- rutile SnO2 [P42/mnm]: r²SCAN computed band gap 1.70 eV; vs observed: band gap = 3.3 eV (powder, diffuse-reflectance absorption edge)
- ordered ZnS0.5Se0.5 [#156], ε_[11-20] = -1.5%, uniaxial: Stillinger-Weber (force field) volume 21.3 Å³/atom
- Cu2GaAl2 [#156], at p = 8 GPa: MACE-MPA-0 (machine-learned potential) volume 14.0 Å³/atom
- Hf4CN3 [#47], at p = 3 GPa: PBEsol volume 11.5 Å³/atom
- lepidocrocite (HFeO2) [#63]: WC (remark: not the ground state) density of states within about 0.2 eV of the Fermi level 0.764 states/eV per atom, spin polarisation near the Fermi level -33.61 %, largest spin moment on one atom 3.579 μB; vs observed: HFeO2 (α (goethite), Pnma): ordered moment = 4 μB (for Fe)
- Ba2CuCrF8 [#69]: PBE largest spin moment on one atom 3.456 μB
- RbK2Mn2F7 [I4/mmm]: MACE-MPA-0 (machine-learned potential) (remark: not the ground state) lowest optical phonon at the zone centre (negative if imaginary) 60.92 cm⁻¹
- NiSi2 [Fm-3m]: PBEsol density of states within about 0.2 eV of the Fermi level 0.295 states/eV per atom, mean Fermi velocity 6.607 10⁵ m/s
- Ga2AlAs3 [#156]: PBE energy of formation -0.39 eV/atom
- tantalum phosphide [#109], ε_[100] = -2.4%, uniaxial: r²SCAN lattice constant c 11.51 Å, density 11.26 g/cm³, mean distance to the nearest neighbour 2.519 Å, shortest distance from Ta to its first shell of neighbours 2.514 Å, longest distance from Ta to its first shell of neighbours 2.532 Å, mean transverse strain 0.796 %; vs observed: unstrained TaP (body-centred tetragonal, non-centrosymmetric, I41md): a = 3.32, c = 11.34 Å (single crystal, 300 K, x-ray diffraction); unstrained TaP (tetragonal, I41md): density = 11.15 g/cm³ (theoretical density)
- GePtS2Se2 [P3m1]: optB88-vdW (remark: doubtful: the average over energy may be far from the value at the Fermi level itself, and can even change the other way) density of states within about 0.4 eV of the Fermi level 0.180 states/eV per atom
- CdHgAsBr [P3m1]: PBE+D3(BJ) density of states within about 0.2 eV of the Fermi level 0.128 states/eV per atom